DFT results

We ran DFT-LDA on Na3Pb2 (C2/m) and found that its smallest first-neighbour distance of lead is 3.233 Å and its longest Pb bond length in the first coordination shell is 3.542 Å.
We ran DFT (PBEsol) on Y$_2$GeSiO$_7$ (Cm, No. 8) (-1% strain applied along the [001] axis) and found that its cell parameter a is 6.929 Å, its cell parameter along the b axis is 9.082 Å, its lattice constant c is 4.798 Å, its mass density is 4.390 g/cm³, its average nearest-neighbour interatomic distance is 1.783 Å and its smallest first-neighbour distance of yttrium is 2.207 Å.
When SrPbF$_4$ (R$\bar{3}$m, No. 166) is calculated with DFT (PBEsol) (remark: doubtful), the lattice constant c is 20.17 Å and the Pb-site bond length averaged over the 8 nearest neighbours is 2.541 Å.
When Pt (Fm$\bar{3}$m, No. 225) is calculated with DFT-LDA, the C44 is 92.45 GPa, the polycrystalline Poisson's ratio ν (Hill average) is 0.393, the speed of sound (longitudinal, polycrystalline) is 4.326 km s⁻¹, the polycrystalline transverse sound velocity is 1.816 km s⁻¹ and the θ$_D$ from the mean sound velocity is 249.7 K. In experiments on it, the C44 is 76 GPa (fcc), the Poisson's ratio is 0.39 (298 K), the longitudinal speed of sound is 3.96 km/s (298 K), the transverse speed of sound is 1.67 km/s (polycrystal, 293 K) and the Debye temperature is 240 K (calorimetric, low-temperature limit).
When MnFeNi2 (Pmmm) is calculated with DFT (PBEsol) (remark: doubtful: it includes the strain energy of another functional's geometry), the heat of formation is 0.1 eV per atom.
When ordered AgCl$_{0.75}$Br$_{0.25}$ (P4/mmm, No. 123) is calculated with SCAN, the calculated direct gap E$_g$,dir is 0.790 eV.
We ran SevenNet-l3i5+D3(BJ) (machine-learned potential) on AlBNP (R3m, No. 160) and found that its heat of formation is -0.8 eV per atom.
We ran non-SCC DFTB (tight binding) on orthorhombic tridymite (SiO2) (C2221) (+3% uniaxial strain along [010]) and found that its energy relative to the unstrained structure is 3.285 meV atom⁻¹ and its σ$_{uniaxial}$ (tensile > 0) is 2.731 GPa.
We ran DFT (PBEsol) on Na5NiSC2 (P4/mmm) and found that its heat of formation is 0.4 eV per atom.
We ran DFT (r2SCAN) on a nanosheet of HfSSe (constrained to the PtSSe lattice) and found that its electron affinity is 5.0 eV.
We ran rev-vdW-DF2 on InPO$_3$ (R3m, No. 160) and found that its average volume per atom is 12 Å³ per atom.
We ran rev-vdW-DF2 on TiSi$_5$C$_6$ (R3, No. 146) and found that its harmonic mean of the directional hole effective masses is 1.573 mₑ.